Simulation summary

| compound | symmetry | case | theory | remark | calculated Eg [eV] | experiment |
|---|---|---|---|---|---|---|
| Sc3NiGa3Ge2 | P-62m | (10-10) surface, 5.7 Å film | HSEsol | - | 0.00 | - |
| InCrS3 | Cmc21, #36 | freestanding sheet, 1 layer | rVV10 | - | 1.19 | - |
| (11-20) AlB2-type CrB2 surface | P6/mmm, #191 | 5.9 Å film | r2SCAN+rVV10 | - | 0.00 | bulk CrB2 (P6/mmm): band gap 0 eV (a metal, no gap) |
| (110) MgAg2Cu surface | Fm-3m, #225 | 6.7 Å film | HSE12s | - | 0.00 | - |
| Mg6MnGa2 | - | (10-10) slab, about 14 Å thick (on the ordered crystal's own axes), with Al for the outermost Ga | HSE06 | - | 0.00 | - |
| Sc4AgCu | P4/mmm, #123 | - | r2SCAN | - | 0.00 | - |
| ZrPt4S5Se5 | Cm, #8 | freestanding sheet, 1 layer | HISS+SOC | - | 1.91 | - |
| (110) MgLa2Zn surface | P4/mmm, #123 | 5.3 Å film | HISS | - | 0.00 | - |
| Ti5AlSb2 | I4/mcm, #140 | - | r2SCAN | - | 0.00 | - |
| (010) FeCo5Al6 surface | Cmmm, #65 | 12.0 Å film | r2SCAN | - | 0.00 | - |
| (010) RbSnCl3 surface | Amm2, #38 | 11.4 Å film | HSE06 | doubtful: the cells may differ in a second way, such as a distortion that only some of them made, so their differences needn't come from the stated change | 3.15 | - |
| MgInSnBi | - | (110) film, about 7 Å thick (on the ordered crystal's own axes) | HSE03 | - | 0.00 | - |